## ZnIn2Te3S in P1
r²SCAN+rVV10 shifted to the HSE06 gap results
refractive index at long wavelengths: 2.83
electronic permittivity: 7.99
refractive index at 589 nm: 3.33
birefringence at long wavelengths: 0.138
birefringence at 589 nm: 0.261
onset of direct absorption at 1 per μm: 1.77 eV

## rubidium lithium magnesium sulfide (RbLiMgS2) in I-4m2
r²SCAN shifted to the HSE06 gap results
refractive index at long wavelengths: 1.91
electronic permittivity: 3.65
refractive index at 589 nm: 1.96
birefringence at long wavelengths: 0.018
birefringence at 589 nm: 0.019
Abbe number: 24

## CdMoPoO6 in P-42_1m
r²SCAN+rVV10 shifted to the HSE06 gap results
refractive index at long wavelengths: 2.20
electronic permittivity: 4.83
refractive index at 589 nm: 2.27
birefringence at long wavelengths: 0.084
birefringence at 589 nm: 0.098
Abbe number: 23

## C10H12Br10S8 in P-1
r²SCAN+rVV10 shifted to the HSE06 gap results
refractive index at long wavelengths: 2.19
electronic permittivity: 4.80
refractive index at 589 nm: 2.48
birefringence at long wavelengths: 0.863
birefringence at 589 nm: 1.233
onset of direct absorption at 1 per μm: 2.32 eV

## magnesium titanium vanadium oxide (Mg14TiVO16) in P4/mmm
r²SCAN+U shifted to the HSE06 gap results
refractive index at long wavelengths: 1.78
electronic permittivity: 3.18
refractive index at 589 nm: 1.81
birefringence at long wavelengths: 0.026
birefringence at 589 nm: 0.036
onset of direct absorption at 1 per μm: 3.40 eV

## Ca2GeTe3 in Immm
r²SCAN+rVV10 shifted to the HSE06 gap results
refractive index at long wavelengths: 3.33
electronic permittivity: 11.1
birefringence at long wavelengths: 0.746
birefringence at 589 nm: 0.523
onset of direct absorption at 1 per μm: 1.59 eV
calculated onset above band gap: 0.00 eV

## CsAlP2SeS6 in C2
r²SCAN+rVV10 shifted to the HSE06 gap results
refractive index at long wavelengths: 2.21
electronic permittivity: 4.87
refractive index at 589 nm: 2.30
birefringence at long wavelengths: 0.189
birefringence at 589 nm: 0.242
Abbe number: 16

## Rb2AgCmBr6 in Fm-3m
r²SCAN+rVV10 shifted to the HSE06 gap results
refractive index at long wavelengths: 1.77
electronic permittivity: 3.13
refractive index at 589 nm: 1.80
Abbe number: 36
onset of direct absorption at 1 per μm: 5.02 eV
calculated onset above band gap: 0.98 eV

## potassium copper fluoride (KCu3F8) in C2/m
r²SCAN shifted to the HSE06 gap results
refractive index at long wavelengths: 1.80
electronic permittivity: 3.24
refractive index at 589 nm: 1.94
birefringence at long wavelengths: 0.278
birefringence at 589 nm: 0.402
onset of direct absorption at 1 per μm: 2.70 eV

## lithium nickel protactinium selenide (LiNiPaSe3) in P2_1/m
r²SCAN shifted to the HSE06 gap results
refractive index at long wavelengths: 3.65
electronic permittivity: 13.3
refractive index at 589 nm: 3.53
birefringence at long wavelengths: 0.726
birefringence at 589 nm: 1.493
onset of direct absorption at 1 per μm: 0.87 eV

## lead ruthenium oxide (Pb2RuO5) in I4mm
r²SCAN+rVV10 shifted to the HSE06 gap results
refractive index at long wavelengths: 2.32
electronic permittivity: 5.36
refractive index at 589 nm: 2.62
birefringence at long wavelengths: 0.091
birefringence at 589 nm: 0.158
onset of direct absorption at 1 per μm: 2.20 eV

## scandium vanadium oxide (Sc2V2O7) in Fd-3m
r²SCAN+U shifted to the HSE06 gap results
refractive index at long wavelengths: 2.36
electronic permittivity: 5.57
refractive index at 589 nm: 2.49
onset of direct absorption at 1 per μm: 2.75 eV
calculated onset above band gap: 0.59 eV
onset of direct absorption at 10 per μm: 2.94 eV

## beryllium aluminum selenide (BeAl2Se4) in I-4
r²SCAN shifted to the HSE06 gap results
refractive index at long wavelengths: 2.36
electronic permittivity: 5.59
refractive index at 589 nm: 2.47
birefringence at long wavelengths: 0.002
birefringence at 589 nm: 0.000
Abbe number: 18

## potassium cobalt iodide (KCoI3) in P6_3/mmc
r²SCAN+U+rVV10 shifted to the HSE06 gap results
refractive index at long wavelengths: 2.04
electronic permittivity: 4.16
refractive index at 589 nm: 2.14
birefringence at long wavelengths: 0.019
birefringence at 589 nm: 0.020
Abbe number: 12

## radium scandium oxide (Ra2Sc2O5) in Pbam
r²SCAN shifted to the HSE06 gap results
refractive index at long wavelengths: 1.99
electronic permittivity: 3.94
refractive index at 589 nm: 2.03
birefringence at long wavelengths: 0.016
birefringence at 589 nm: 0.018
Abbe number: 35

## Cs4Ca3H10 in I4/mmm
r²SCAN shifted to the HSE06 gap results
refractive index at long wavelengths: 1.74
electronic permittivity: 3.02
refractive index at 589 nm: 1.78
birefringence at long wavelengths: 0.000
birefringence at 589 nm: 0.001
Abbe number: 22

## potassium manganese plutonium selenide (KMnPuSe3) in Cmcm
r²SCAN+rVV10 shifted to the HSE06 gap results
refractive index at long wavelengths: 2.25
electronic permittivity: 5.08
refractive index at 589 nm: 2.38
birefringence at long wavelengths: 0.216
birefringence at 589 nm: 0.306
onset of direct absorption at 1 per μm: 2.57 eV

## scacchite (MnCl2) in R-3m
r²SCAN+U+rVV10 shifted to the HSE06 gap results
refractive index at long wavelengths: 1.82
electronic permittivity: 3.30
refractive index at 589 nm: 1.85
birefringence at long wavelengths: 0.046
birefringence at 589 nm: 0.050
Abbe number: 41
observed: refractive index 1.622 (powder, at 589 nm, along c, grain immersion in white light)

## barium copper phosphide (BaCuP) in P2_13
r²SCAN shifted to the HSE06 gap results
refractive index at long wavelengths: 3.43
electronic permittivity: 11.7
refractive index at 589 nm: 3.34
onset of direct absorption at 1 per μm: 1.74 eV
calculated onset above band gap: 0.24 eV
onset of direct absorption at 10 per μm: 1.77 eV

## C32H28N6NiO4 in P-1
r²SCAN+rVV10 shifted to the HSE06 gap results
refractive index at long wavelengths: 1.76
electronic permittivity: 3.11
refractive index at 589 nm: 1.80
birefringence at long wavelengths: 0.226
birefringence at 589 nm: 0.249
Abbe number: 27

## copper gold fluoride (CuAuF5) in P-1
r²SCAN shifted to the HSE06 gap results
refractive index at long wavelengths: 1.81
electronic permittivity: 3.26
refractive index at 589 nm: 1.88
birefringence at long wavelengths: 0.323
birefringence at 589 nm: 0.390
Abbe number: 13

## Bi2Te3 in R3m
r²SCAN+rVV10 shifted to the HSE06 gap results
refractive index at long wavelengths: 4.52
electronic permittivity: 20.4
refractive index at 589 nm: 6.55
birefringence at long wavelengths: 0.068
birefringence at 589 nm: 0.295
onset of direct absorption at 1 per μm: 1.22 eV
observed: Bi2Te3 (R-3m): refractive index 9.2, electronic permittivity 85 (single crystal, in the basal plane, infrared optics)

## Bi4GeS7 in P-3m1
r²SCAN shifted to the HSE06 gap+SOC results
refractive index at long wavelengths: 4.04
electronic permittivity: 16.3
refractive index at 589 nm: 4.65
birefringence at long wavelengths: 0.331
birefringence at 589 nm: 0.475
onset of direct absorption at 1 per μm: 0.89 eV

## Mg2ZnAsN in P4/mmm
r²SCAN shifted to the HSE06 gap results
refractive index at long wavelengths: 3.28
electronic permittivity: 10.8
refractive index at 589 nm: 3.59
birefringence at long wavelengths: 0.242
birefringence at 589 nm: 0.135
onset of direct absorption at 1 per μm: 1.03 eV